| formula | space group | system | method | remark | result | measured |
|---|---|---|---|---|---|---|
| GdLaO3 | P3m1, trigonal | +2% biaxial strain in the (0001) plane | PW91 | - | largest local spin magnetic moment μ_spin 6.892 μ_B | - |
| Ba2LaNi3O7 | Pmmm, orthorhombic | - | DFT (r2SCAN) | - | largest local spin magnetic moment μ_spin 1.500 μ_B | - |
| NiPS3 | C2/m, monoclinic | - | DFT (LDA) | - | largest local spin magnetic moment μ_spin 0.912 μ_B | ordered moment = 1.05 μB (monoclinic layered honeycomb, for Ni, quoted from earlier experiment) |
| rutile MnO2 | - | - | PBE+D3(BJ) | not the ground state | largest local spin magnetic moment μ_spin 2.702 μ_B; E − E(Pnma) 1.29 meV atom⁻¹ | ordered moment = 2.34 μB (rutile, for Mn, neutron scattering) |
| BaCdMn2O6 | P-6m2 | - | DFT (PBE) | - | largest local spin magnetic moment μ_spin 2.717 μ_B | - |
| K2O19Ti7V2 | C2/m, monoclinic | - | PBE+U | - | largest local spin magnetic moment μ_spin 1.040 μ_B | - |
| Na2NiSe2O6 | R-3m | - | PBE+U | - | largest local spin magnetic moment μ_spin 1.790 μ_B | - |
| KYCrO4 | Pbcm | - | DFT (r2SCAN) | - | largest local spin magnetic moment μ_spin 1.970 μ_B | - |